PET-OMat-S (machine-learned potential) predicts that Au1 Ga1 Se1 Te1 (space group P4mm) has an atomic volume of 29 Å³/atom. MACE-MPA-0 (machine-learned potential) gives GaAlN2 (gallium aluminum nitride) (space group Pna21) an atomic volume of 11 Å³/atom. PBEsol predicts that Ga1 Ge1 Sb1 Te4 (space group I-4m2) has an atomic volume of 28 Å³/atom. PBEsol gives Ge1 Mg1 O6 Sc2 (space group P4/mmm) an atomic volume of 10 Å³/atom. PBE predicts that HfSnO4 (space group Cmmm) (-0.5% uniaxial strain along [010]) has an atomic volume of 13 Å³/atom. SevenNet-0 (machine-learned potential) predicts that Mg1 S2 Se2 Zn3 (space group P3m1) ([1-100] axis strained uniaxially by +2%) has an atomic volume of 23 Å³/atom. MACE-MPA-0 (machine-learned potential) gives EuZnS2 (space group R-3m) an atomic volume of 21 Å³/atom. MS2 gives α-Sn an atomic volume of 35 Å³/atom. In experiments on Sn (Fd-3m), the volume is 34.19 Å³/atom (diffraction). PBEsol gives Ga1 Ge1 Sb1 Se4 (space group I-4m2) an atomic volume of 24 Å³/atom. GFN1-xTB (tight binding) gives Al3InP4 (aluminum indium phosphide) (space group P-43m) ([001] axis strained uniaxially by -1%) an atomic volume of 23 Å³/atom. r²SCAN gives InGaSe2 (space group I222) an atomic volume of 26 Å³/atom. PET-OMAD-S+D3(BJ) (machine-learned potential) gives InGaAlN3 (indium gallium aluminum nitride) (space group Cm) an atomic volume of 12 Å³/atom.